Calculated properties

Within PET-MAD-S 1.6 (machine-learned potential), Ruddlesden-Popper Ba2O4Zr (at 12 GPa) is found to have a mean atomic volume of 15.5 Å3/atom. When Ba2O4Zr (I4/mmm) at ambient pressure is measured, the volume is 17.16 Å³/atom (diffraction).
Within r2SCAN, GeNiSr2 [R3m, rhombohedral] is found to have a phonon-limited basal-plane resistivity at room temperature of 39.02 uOhm cm, a phonon-limited resistivity along the c axis at room temperature of 388.5 uOhm cm, a total EPC strength λ of 0.533 and an electronic mean free path at room temperature of 5.455 nm.
Within LDA, KLiMg3O4 [Cm, monoclinic] is found to have an electron band mass of 0.38 m0.
MgSrZn3 [I-4m2, tetragonal] was studied in PBEsol, where its mean atomic volume equals 21.2 Å3/atom.
chalcopyrite ZnSiP2 [I-42d] (-2% uniaxial strain along [110]) was studied in HSE06, where its calculated Eg equals 2.07 eV. Measurements on unstrained ZnSiP2 (chalcopyrite, I-42d) find a band gap of 2.07 eV (pseudodirect).
Within HSE06, cubic perovskite BaMoO3 (+0.5% strain applied along the [001] axis) is found to have a lowest optical phonon frequency at Γ (imaginary shown as negative) of 142.9 1/cm.
Within PBEsol, CCsFO3Sr [P-6m2, hexagonal] is found to have a C33 of 85.84 GPa, a C44 of 15.65 GPa, a VRH Poisson's ratio of 0.305, a longitudinal sound speed in the polycrystalline material of 4.284 km/s, a S-wave velocity of the polycrystalline material of 2.269 km/s and a θD from elastic constants of 292.2 K.
Within SevenNet-l3i5 (machine-learned potential), Cu4IrMg2Pt [I4/mmm, tetragonal] is found to have a formation energy per atom of -0.22 eV per atom.
N (nitrogen) [C2/c, monoclinic] (at 8 GPa) was studied in HSE06+D3(BJ), where its lowest optical phonon frequency at Γ (imaginary shown as negative) equals 122.2 1/cm.
GeS2Sr [Pm, monoclinic] was studied in MS1, where its formation energy per atom equals -1.26 eV per atom.
Within r2SCAN, TaGe2 (tantalum digermanide) [Fddd, orthorhombic] is found to have a ρ of 11.14 g cm⁻³, a mean distance to the closest neighbouring atom of 2.609 Å, a lattice parameter a of 4.972 Å, a b lattice parameter of 8.797 Å, a length of lattice vector c of 8.894 Å and an average Ta-site bond length (10 nearest neighbors) of 2.816 Å. In experiments on TaGe2 (CrSi2 type, P6222), the density is 11.392 g/cm³ (X-ray density).
Within HISS, AgAuInPd [I-4m2, tetragonal] is found to have a mean atomic volume of 17.4 Å3/atom.